Experimentally, CoSi (P213) has a density of 6.5 g/cm³ (B20) and a = 4.444 Å (B20).
Task: estimate the PBEsol result for B20 CoSi in P213.
Answer: density 6.849 g/cm³, mean distance to the nearest neighbour 2.297 Å, lattice constant a 4.386 Å and mean distance from the Co site to its 4 nearest neighbours 2.310 Å

As measured, AlH3 (R-3c) has a density of 1.48 g/cm³ and a = 4.449, c = 11.804 Å (powder).
Q: What does PBEsol give for α-alane (AlH₃)?
A: The density is 1.562 g/cm³, the mean distance to the nearest neighbour is 1.724 Å, the lattice constant a is 4.334 Å, the lattice constant c is 11.77 Å and the mean distance from the H site to its 2 nearest neighbours is 1.724 Å.

Task: estimate the PBEsol result for ZrNb₃N₄ in #187.
Answer: density 8.241 g/cm³, mean distance to the nearest neighbour 2.196 Å, lattice constant a 2.999 Å, lattice constant c 11.02 Å and mean distance from the Nb site to its 6 nearest neighbours 2.198 Å

Task: estimate the PBEsol result for ZrHfCSi in #123.
Answer: density 8.220 g/cm³, mean distance to the nearest neighbour 2.496 Å, lattice constant a 3.530 Å, lattice constant c 5.023 Å and mean distance from the Si site to its 6 nearest neighbours 2.501 Å

Task: estimate the PBEsol result for half-Heusler CoZrAs.
Answer: density 7.785 g/cm³, mean distance to the nearest neighbour 2.498 Å, lattice constant a 5.769 Å and mean distance from the As site to its 4 nearest neighbours 2.498 Å

Task: estimate the PBEsol result for CaCuSe2 in P4/mmm.
Answer: density 4.887 g/cm³, mean distance to the nearest neighbour 2.567 Å, lattice constant a 4.792 Å, lattice constant c 3.870 Å and mean distance from the Se site to its 2 nearest neighbours 2.396 Å